DFT-PBEsol predicts that a two-dimensional crystal of GeBi2Te4 (remark: doubtful) has an electron affinity of 4.83 eV.
Measurements on BiVO4 (I41/amd) find a volume of 14.63 Å³/atom (diffraction). DFT-PBE predicts that tetragonal zircon BiVO4 (I41/amd) has a volume of 14.8 Å³/atom.
DFT-PBE gives BaSrMgReO6 (F-43m) a volume of 13.2 Å³/atom.
PBE+D3(BJ) gives NbW3S7Se (Pm) (ε_[010] = +1.5%, uniaxial) a lattice constant a of 5.539 Å, a lattice constant b of 3.255 Å, a lattice constant c of 12.04 Å, a density of 7.250 g/cm³, a mean distance to the nearest neighbour of 2.422 Å and a shortest distance from S to its first shell of neighbours of 2.400 Å.
DFT-PBEsol gives ZnSnAs2 (P-4m2) a bulk modulus of 62 GPa.
DFT-PBE gives YMn6Co6 (C2/m) a largest spin moment on one atom of 2.780 μB.
GW (G0W0 from PBE) gives HfTiO4 (I41md) (+2.25% biaxial strain in the (001) plane, other dimensions held) a theoretical smallest direct gap of 4.053 eV.
Measurements on RuSb2 (Pnnm) find a band gap of 0.33 eV (electrical transport). B3LYP gives marcasite-type RuSb2 (Pnnm) a theoretical band gap of 1.07 eV.